DFT results

Compound & Symmetry & System & Method & Remark & Result & measured \\
\hline
C49-Si2Ti & - & uniaxially strained by +1.5% along [010], zero transverse strain & LDA & - & average DOS within approximately ±0.2 eV of the Fermi level 0.261 states/eV per atom & - \\
InGaS2 & P-3m1 & -0.75% biaxial strain in the (0001) plane & PBE+D3(BJ) & - & strain-induced change in total energy 1.025 meV/atom; mean biaxial stress (tension positive) -0.835 GPa & - \\
hexagonal ErZn5 & P6/mmm, hexagonal & uniaxial [0001] strain of -1% & PBE & doubtful: the cells may be in different spin or electronic states, so their differences needn't come from the stated change & average volume per atom 17 Å3/atom & unstrained ErZn5 (P6/mmm): volume 17.54 Å³/atom (diffraction) \\
trigonal MoSeTe3W & P3m1, trigonal & +1% equibiaxial strain in (0001) & LDA & - & conduction-band effective mass 0.80 m₀ & - \\
tetragonal GeSi9 & I-4, tetragonal & - & PBEsol & - & orientationally averaged effective hole mass (harmonic average) 0.208 m₀; Voigt–Reuss–Hill shear modulus 60.84 GPa; Hill Young's modulus EH 149.4 GPa; elastic tensor component C11 162.6 GPa; elastic tensor component C12 50.80 GPa & - \\
trigonal Hf2S3Te & P3m1, trigonal & - & rVV10 & - & average DOS within approximately ±0.2 eV of the Fermi level 0.402 states/eV per atom & - \\
tetragonal Al5In2P7 & I-4m2, tetragonal & at the lattice parameters of In2Al5As7 & PBEsol & - & mean distance to the closest neighbouring atom 2.489 Å; mean distance d_avg of the 4 nearest atoms from the P site 2.510 Å & - \\
Ge5Si9 & R3m & +1.5% uniaxial strain along [0001] & LDA & - & orientationally averaged effective hole mass (harmonic average) 0.154 m₀; strain-induced change in total energy 2.485 meV/atom; uniaxial stress σ (positive in tension) 2.534 GPa & - \\